Computed values

lead hafnium titanium oxide (Pb3HfTi2O9) (Cmmm, No. 65) was studied in PBEsol+U, where its V/N equals 13 Å3/atom.

Within DFT-PBE, K2Be2AsP (P-6m2, No. 187) is found to have a me* of 0.42 m0.

Within GW (G0W0 from LDA), scandium indium nitride (ScInN2) (P4/mmm, No. 123) (-1.5% uniaxial strain along [001]) is found to have a calculated electronic band gap of 1.4 eV.

ZrRu3Si2Ge2 (Pm, No. 6) was studied in DFT-PBE, where its heat of formation equals -0.3 eV/atom.

Within MACE-MPA-0 (machine-learned potential), HgSnSTe (P4/mmm, No. 123) is found to have a heat of formation of -0.2 eV/atom.

antiperovskite Mn3GaC was studied in DFT-PBEsol, where its D(E) averaged from about 0.2 eV below to about 0.2 eV above EF equals 0.736 states/eV per atom, its electron spin polarization in an energy window around EF equals -38.40 % and its largest atomic spin magnetic moment equals 1.335 Bohr magnetons. Experiment gives it an ordered moment of 1.54 μB (powder, for Mn, 150 K, neutron diffraction).

SiO2 (C2/c, No. 15) was studied in DFT-r2SCAN (remark: doubtful: it includes the strain energy of another functional's geometry), where its heat of formation equals -2.9 eV/atom. Experimentally, SiO2 (α) has a formation enthalpy of -910.7 kJ/mol, or -3.146 eV/atom (single crystal, 298.15 K, calorimetry).

RuNiSi4 (R-3m) was studied in SevenNet-l3i5 (machine-learned potential) (remark: without LO-TO splitting), where its maximum zone-center phonon frequency (no LO-TO splitting) equals 307 cm-1.

chromium phosphide (Cr3P) (I-4, No. 82) (+1% biaxial strain in the (001) plane) was studied in DFT-PBE (remark: doubtful: the average over energy may be far from the value at the Fermi level itself, and can even change the other way), where its D(E) averaged from about 0.4 eV below to about 0.4 eV above EF equals 1.007 states/eV per atom.

tungsten platinum selenide (WPtSe4) (P3m1, No. 156) (on the lattice of WSnSe4) was studied in r2SCAN+rVV10, where its average nearest-neighbor distance equals 2.542 Å and its Pt-site bond length averaged over the 6 nearest neighbours equals 2.497 Å.

Within MACE-MPA-0 (machine-learned potential), tin germanide (Sn7Ge) (Cm, No. 8) is found to have a lowest zone-center optical phonon frequency (negative if imaginary) of 34.38 cm-1.

Within r2SCAN+rVV10, SnGeBi4Te8 (C2/m, No. 12) is found to have a D(E) averaged from about 0.4 eV below to about 0.4 eV above EF of 0.416 states/eV per atom.

Within RPBE, Cd2BiPTe6 (P31m) is found to have a D(E) averaged from about 0.2 eV below to about 0.2 eV above EF of 0.532 states/eV per atom.

the Fe-Ir-Ni compound FeIrNi2 (Pmm2, No. 25) (+0.5% uniaxial strain along [010]) was studied in MACE-MPA-0 (machine-learned potential), where its V/N equals 12 Å3/atom.

Within DFT-PBE, Ta2O5 (Pmmn) (-1.5% biaxial strain in the (100) plane, other dimensions held) is found to have a me* of 0.42 m0.

Within DFT-PBE, MgIr6Ga6 (P6/mmm) (at 4 GPa) is found to have a D(E) averaged from about 0.4 eV below to about 0.4 eV above EF of 0.611 states/eV per atom.

ferroelectric LiNbO3 (R3c) (-1% biaxial strain in the (10-10) plane) was studied in HSE06@PBE, where its calculated electronic band gap equals 5.4 eV. As measured, unstrained LiNbO3 (trigonal, R3c) has a band gap of 4.0 eV.

sodium iron oxide (Na2FeO3) (Cmc2_1, No. 36) was studied in vdW-DF2 (remark: doubtful: it includes the strain energy of another functional's geometry), where its heat of formation equals -1.8 eV/atom.

CaLa2TiO6 (R-3) was studied in DFT-PBE, where its heat of formation equals -3.3 eV/atom.

Within DFT-PBEsol, NaYBi6 (P4/mmm) (-1% biaxial strain in the (001) plane) is found to have an ε⊥ (normal to the (001) plane) of 1.483 %.

indium gallium phosphide (In2GaP3) (I-4m2, No. 119) was studied in DFT-PBEsol, where its elastic tensor component C33 equals 106.1 GPa, its elastic tensor component C44 equals 48.15 GPa, its Poisson's ratio (Hill) equals 0.279, its empirically estimated Vickers hardness equals 5.594 GPa, its longitudinal sound velocity vl (polycrystalline) equals 5.120 km/s and its transverse elastic wave velocity in the polycrystal equals 2.834 km/s.

Within SevenNet-l3i5 (machine-learned potential), PbSnZr2O6 (P4/mmm) is found to have an incompressibility of 153 GPa.

Ti3C2Ge MAX phase (+1.5% biaxial strain in the (0001) plane) was studied in DFT-r2SCAN, where its V/N equals 13 Å3/atom.

Within DFT-PBEsol, the La-Zn compound LaZn2 (Imma, No. 74) (+0.8% biaxial strain in the (001) plane) is found to have a V/N of 21 Å3/atom. In experiments on unstrained LaZn2 (Imma), the volume is 23.00 Å³/atom (diffraction).

Within DFT-PBE, mercury magnesium sulfide (HgMgS2) (P3m1, No. 156) (-1% uniaxial strain along [0001]) is found to have a lattice parameter a of 4.159 Å, a length of lattice vector c of 6.641 Å, a D_calc of 4.823 g cm⁻³, an average nearest-neighbor distance of 2.501 Å, a shortest bond length from Mg to its first coordination sphere of 2.469 Å and a d_max from Mg to its first coordination shell of 2.492 Å.

WMoS2Se2 (Cm, No. 8) (+1% biaxial strain in the (100) plane, other dimensions held) was studied in PBE+D3(BJ), where its average nearest-neighbor distance equals 2.452 Å, its shortest bond length from Mo to its first coordination sphere equals 2.411 Å and its d_max from Mo to its first coordination shell equals 2.537 Å.

Ca3Zn2CdS3Se3 (P31m) was studied in DFT-r2SCAN, where its V/N equals 28 Å3/atom.

Within vdW-DF-C09, strontium titanium tantalum oxide (Sr2TiTaO6) (P4/mmm, No. 123) (+0.75% shear strain between [110] and [001]) is found to have a D(E) averaged from about 0.2 eV below to about 0.2 eV above EF of 0.197 states/eV per atom, an E(ε) − E(0) of 0.191 meV/atom and a shearing stress (τ) of 0.650 GPa.

WC-type TaN was studied in DFT-PBE, where its D(E) averaged from about 0.2 eV below to about 0.2 eV above EF equals 0.034 states/eV per atom.

SrPbTi2O6 (Pmn21) was studied in SevenNet-l3i5 (machine-learned potential), where its V/N equals 13 Å3/atom.

Within DFT (LDA), cadmium manganese sulfide (CdMnS2) (Cm, No. 8) (-1.2% uniaxial strain along [100]) is found to have a net magnetic moment μ of 0.0 Bohr magnetons per atom.

Within HSE06@PBE, cubic PbZrO3 (Pm-3m) (at 6 GPa) is found to have a calculated electronic band gap of 3.5 eV.